Calculations on monoclinic P2 Rb1 S7 V1 (C2) (600 K) with r2SCAN+rVV10 yield a lattice thermal conductivity along the a axis of 0.84 W m-1 K-1, a lattice thermal conductivity along the b axis of 0.49 W m-1 K-1 and a lattice thermal conductivity along the c axis of 0.29 W m-1 K-1. With r2SCAN, we obtain for orthorhombic Al1 Cr1 Se3 (Pnma) a rate of change of the top mode's frequency with pressure of 5.6 cm-1/GPa, a mode gamma of the highest-energy phonon of 0.49, a min. Grüneisen γ (modes ≥ 50 cm-1) of -0.2 and a bulk modulus (K) of 36 GPa. Calculations on holes in MgZnO2 (Pna21) with HSE06 + SOC yield a maximum power factor per unit relaxation time (PF/τ) at room temperature of 17 ×10¹⁰ W/(m K² s), a maximum power factor per unit relaxation time (PF/τ) at 600 K of 34 ×10¹⁰ W/(m K² s) and a maximum power factor per unit relaxation time (PF/τ) at 900 K of 42 ×10¹⁰ W/(m K² s). Calculations on trigonal Ag1 Al1 F6 Ni1 (P-31c) (600 K) with r2SCAN+U yield a median group velocity of heat-carrying phonons along the direction of lowest thermal conductivity of 1.3 km s⁻¹ and a median lifetime of the phonons responsible for heat conduction along the hardest heat-flow direction of 2.1 ps. With r2SCAN+rVV10, we obtain for Ca3SnSe4 (P4/mmm) (at 300 K) a median free path of the heat carriers of 11 nm, a median velocity of the phonons responsible for heat conduction of 2.1 km s⁻¹ and a median phonon lifetime (heat-carrying modes) of 5.0 ps. Calculations on orthorhombic CH5FO4PSc (P2_12_12_1) with r2SCAN+rVV10 (remark: without LO-TO splitting) yield a maximum zone-center phonon frequency (no LO-TO splitting) of 3653 1/cm. Calculations on hole transport in monoclinic O12 Sn1 V4 (C2) with HSE06 + SOC (remark: The holes are so heavy that they may hop rather than move in bands, which the calculation assumes) yield a thermopower S with 1e+18 carriers/cm³ at room temperature of 723 μV K⁻¹, a thermopower S with 1e+19 carriers/cm³ at room temperature of 524 μV K⁻¹, a thermopower S with 1e+20 carriers/cm³ at room temperature of 328 μV K⁻¹ and a thermopower S with 1e+21 carriers/cm³ at room temperature of 142 μV K⁻¹. Calculations on trigonal Ba1 Mg5 Sb4 (P-3m1) with r2SCAN + SOC (remark: The undoped crystal's own electrons and holes change the coefficient by 10 μV/K or more up to 10¹⁸ per cm³ at 600 K and up to 10¹⁹ at 900 K, and the second set's often at heavier doping and lower temperature too. Those values, of which some even have their sign reversed, hang on the gap, and on giving electrons and holes the same relaxation time. r2SCAN usually makes a gap too narrow. HSE06 gives these bands a gap of 0.65 eV) yield a ratio of electrical conductivity to relaxation time at room temperature without doping of 1.9e-05 ×10¹⁸ per Ω m s, a ratio of electrical conductivity to relaxation time at 600 K without doping of 0.017 ×10¹⁸ per Ω m s and a ratio of electrical conductivity to relaxation time at 900 K without doping of 0.22 ×10¹⁸ per Ω m s. With r2SCAN+U and HSE06, we obtain for Bi25FeO40 (P23) (remark: has imaginary modes) a high-frequency dielectric constant ε∞ of 5.52, a refractive index n of 2.35, a birefringence Δn of 0.000, a reflectance R (hν < Eg) of 0.162, an electronic part of the polarisability (αel) of 155 Å³ per formula unit and a highest polar LO phonon frequency of 633 1/cm. With r2SCAN, we obtain for orthorhombic Cl1 Er1 O3 Se1 (Pnma) (300 K) a median free path of the heat carriers of 22 nm, a median velocity of the phonons responsible for heat conduction of 2.2 km s⁻¹ and a median phonon lifetime (heat-carrying modes) of 6.9 ps. With r2SCAN, we obtain for bromopyromorphite (Pb5(PO4)3Br) a percent a-axis strain at 1% volumetric strain of 0.41 and a Δc/c0 in percent at a ΔV/V0 of 1% of 0.18. Calculations on Co5FeS8 (F-43m) with r2SCAN yield a mean phonon frequency ⟨ω⟩ for Co atoms of 238 1/cm, a mean phonon frequency ⟨ω⟩ for Fe atoms of 197 1/cm and a mean phonon frequency ⟨ω⟩ for S atoms of 297 1/cm. Calculations on hexagonal F1 Lu3 O12 Se4 (P6_3) with r2SCAN yield a mean atomic volume of 15.0 Å^3/atom. Experiment gives F1 Lu3 O12 Se4 (P63) a volume of 14.94 Å³/atom (273 K, diffraction). With r2SCAN, we obtain for beta1-Cu3Al (Fm-3m) an Eliashberg coupling constant λ of 0.30, a relative contribution of the three lowest phonon branches to λ of 58 %, a superconducting transition temperature of 0.00 K, an anisotropic superconducting transition temperature of 0.00 K, a γ (with electron-phonon mass enhancement) of 3.1 mJ/(K² mol of formula units) and a D(EF) including both spins of 0.26 per eV per atom. With r2SCAN+U and HSE06, we obtain for MnV5O12 (C2) a strongest IR peak position of 666 1/cm, an integrated intensity of the strongest infrared absorption band of 9167 km/mol, a sum of infrared (IR) band intensities of 18567 km/mol and a highest polar LO phonon frequency of 946 1/cm. With r2SCAN, we obtain for triclinic Al2 S3 Se1 Zn1 (P1) a mean phonon frequency ⟨ω⟩ for Zn atoms of 144 1/cm, a mean phonon frequency ⟨ω⟩ for Al atoms of 329 1/cm, a mean phonon frequency ⟨ω⟩ for Se atoms of 157 1/cm and a mean phonon frequency ⟨ω⟩ for S atoms of 263 1/cm. With r2SCAN, we obtain for orthorhombic B1 Cr1 N1 O1 (Pmc2_1) (600 K) a lattice thermal conductivity of 11 W m-1 K-1, an isotopically pure lattice thermal conductivity of 11 W m-1 K-1, a lattice thermal conductivity at a grain size of 100 nm of 9.5 W m-1 K-1, a phonon thermal diffusivity of 2.6 mm²/s, a constant-volume heat capacity of 4.23 MJ/(m³ K) and a heat-capacity-weighted anharmonic phonon linewidth as a percentage of frequency of 3.3. Calculations on trigonal F6 Li1 Mn1 V1 (P321) with r2SCAN+U yield a mean phonon frequency ⟨ω⟩ for Li atoms of 356 1/cm, a mean phonon frequency ⟨ω⟩ for Mn atoms of 196 1/cm, a mean phonon frequency ⟨ω⟩ for V atoms of 320 1/cm and a mean phonon frequency ⟨ω⟩ for F atoms of 288 1/cm. With r2SCAN+rVV10, we obtain for MnPt3Se8 (R-3m) (at 600 K) a lattice thermal conductivity of 11 W m-1 K-1, an isotopically pure lattice thermal conductivity of 11 W m-1 K-1, a lattice thermal conductivity at a grain size of 100 nm of 6.3 W m-1 K-1, a phonon thermal diffusivity of 6.2 mm²/s, a constant-volume heat capacity of 1.82 MJ/(m³ K) and a heat-capacity-weighted anharmonic phonon linewidth as a percentage of frequency of 0.96. With HSE06 + SOC, we obtain for holes in BaSrInNbO6 (F-43m) a maximum power factor per unit relaxation time (PF/τ) at room temperature of 36 ×10¹⁰ W/(m K² s), a maximum power factor per unit relaxation time (PF/τ) at 600 K of 67 ×10¹⁰ W/(m K² s) and a maximum power factor per unit relaxation time (PF/τ) at 900 K of 83 ×10¹⁰ W/(m K² s). Calculations on 1T-ZrS2 (P-3m1) with r2SCAN and r2SCAN+rVV10 yield a highest polar LO phonon frequency of 350 1/cm. Calculations on trigonal Ba1 O2 Zn1 (P3_121) with r2SCAN yield a largest thickness-shear coupling k² of 12.6 %, a maximum e31,f of 1.15 C/m² and a maximum energy harvesting figure of merit of 10.9 GPa. With r2SCAN+U+rVV10, we obtain for NH4FeBr3 (P1) a NN N–H separation of 1.02 angstrom, a NN H–Br separation of 2.39 angstrom and a NN Fe–Br separation of 2.56 angstrom. With r2SCAN + SOC, we obtain for hole transport in chalcopyrite CuAlSe2 a thermopower S with 1e+18 carriers/cm³ at room temperature of 510 μV K⁻¹, a thermopower S with 1e+19 carriers/cm³ at room temperature of 320 μV K⁻¹, a thermopower S with 1e+20 carriers/cm³ at room temperature of 171 μV K⁻¹ and a thermopower S with 1e+21 carriers/cm³ at room temperature of 83 μV K⁻¹.